First-principles data

1. Ti2WSi2, (101) film, about 11 Å thick (on the ordered crystal's own axes): LDA density of states within about 0.2 eV of the Fermi energy 0.571 states/eV per atom
2. Nb2CSe2 (P-3m1), freestanding sheet, 2L: LDA (VWN) density of states within about 0.2 eV of the Fermi energy 0.201 states/eV per atom
3. Co2NiPt3Cu8 (C2): PBEsol magnetization M 0.30 μ_B/atom
4. Co3CuS8 (R-3): PBEsol a-axis lattice constant 7.735 angstrom, length of lattice vector c 9.433 angstrom
5. ordered Mg0.25Hg0.5Zn0.25Te (R3m), Bi at the Te position (next to 3 Hg and 1 Zn), substituted fraction x = 1/16: HSE06 calculated maximum gap around the Fermi energy 0.270 eV, calculated electronic gap between occupied and empty levels 0.000 eV
6. Bi2Se3 (R-3c), (0001) surface, 6.5 Å film: HSE06 E_vac − E_CBM 3.76 eV
7. BaCu2GeS4 (P3121), neutral S vacancy (site 2 of 2), vs. pure elements, 24 atoms/cell: PET-OMat-S (machine-learned potential) formation energy 1.75 eV
8. BePbZn6S8 (Cm): HSE06 calculated maximum gap around the Fermi energy 1.536 eV, calculated electronic gap between occupied and empty levels 1.536 eV
9. (10-10)-oriented SrPt2Ge surface (P63/mmc), thickness t = 7.5 Å: HSE06 (remark: doubtful) density of states within about 0.2 eV of the Fermi energy 0.393 states/eV per atom
10. K4Mg4As2BiSb (I4mm): r2SCAN (remark: doubtful) hole eff. mass (directional harmonic avg.) 0.566 m₀
11. SrCaMg2Zn2Ge4 (C222): vdW-DF-C09 density of states within about 0.4 eV of the Fermi energy 0.323 states/eV per atom
12. Ca2LaBiO6 (R-3): r2SCAN+D3(BJ)-ATM enthalpy of formation -2.62 eV atom⁻¹
13. SrWO4 (strontium tungstate) (C2/c), Re at the W position, substituted fraction x = 1/4: r2SCAN+rVV10 net spin magnetic moment per cell 1 μ_B, maximum spin magnetic moment on a single atom 0.413 μ_B
14. W3Rh5 (Amm2), neutral Rh vacancy (site 2 of 3), 32-atom simulation cell: r2SCAN density of states within about 0.4 eV of the Fermi energy 0.755 states/eV per atom
15. CdHg2Te3 (F222): HSE06 calculated electronic band gap 0.00 eV
16. IrPtSi (F-43m), (110) surface, 11.9 Å film: r2SCAN density of states within about 0.2 eV of the Fermi energy 0.394 states/eV per atom
17. TiZn6 (R-3m), (0001) surface, 20.7 Å film: PBEsol density of states within about 0.2 eV of the Fermi energy 0.476 states/eV per atom
18. TaNbMnRu3 (I4/mmm): r2SCAN magnetization M 0.77 μ_B/atom
19. Pt2Cu5 (C2/c): PBEsol density of states within about 0.4 eV of the Fermi energy 0.440 states/eV per atom, shear modulus (VRH average) 57.41 GPa, modulus of elasticity (Hill average) 157.1 GPa, isotropic Poisson ratio (VRH) 0.368, longitudinal wave speed cL in a polycrystal 4.533 km/s, aggregate shear-wave velocity VS 2.069 km/s
20. (010)-oriented RaAg2SnSe4 surface (I222), thickness t = 11.3 Å: HISS calculated electronic band gap 2.35 eV
21. Mo2Se3Te (Pm), sheet, 1 layer: LDA density of states within about 0.2 eV of the Fermi energy 0.195 states/eV per atom
22. ScRuNiSi2 (I-4m2): PBEsol cell volume per atom 14.4 Å³/atom
23. (10-10)-oriented La3In2Ga surface (P-3m1), thickness t = 4.7 Å: HSE06 (remark: doubtful: it includes the strain energy of another functional's geometry) surface energy γ 0.90 J/m2
24. SrMgGa (Pnma): SCAN+rVV10 density of states within about 0.4 eV of the Fermi energy 0.660 states/eV per atom
25. TiMoNi4Si9 (Cm), neutral Ni interstitial, 45-atom cell, from the pure elements: PBEsol formation energy -0.75 eV
26. YbAgIn2 (Cmcm): PBEsol cell volume per atom 22.8 Å³/atom
27. (010)-oriented FeIr5 surface (Cm), thickness t = 8.1 Å: r2SCAN work function φ 4.83 eV
28. Mg3CdZn2Se6 (Cm), neutral Mg vacancy (site 2 of 3), 36-atom cell: PBEsol+SOC (remark: doubtful: the moment doesn't fit the electron count, so bands are partly filled on this k-mesh) net spin magnetic moment per cell 1.49 μ_B, maximum spin magnetic moment on a single atom 0.191 μ_B, magnitude of the largest atomic orbital magnetic moment 0.019 μ_B
29. Hf3ZrIn3 (P63/m), (0001) surface, 12.5 Å film: optB88-vdW work function φ 4.45 eV
30. HfNb2B4 (Immm), Ga at the B position (9-fold site), substituted fraction x = 1/20: HSE06 energy of substitution 2.58 eV
31. Au7Zn2Ga2 (Imm2): BEEF-vdW calculated electronic band gap 0.00 eV
32. ZnSe (zinc selenide) (P42/mnm), (110) face, thickness t = 12.1 Å: HSEsol (remark: doubtful: the cell's symmetry or starting geometry may have kept it from a lower structure) E_vac − E_CBM 4.73 eV [experiment: ZnSe (F-43m): electron affinity 4.12 eV ((110) face, photoemission ionisation energy minus band gap)]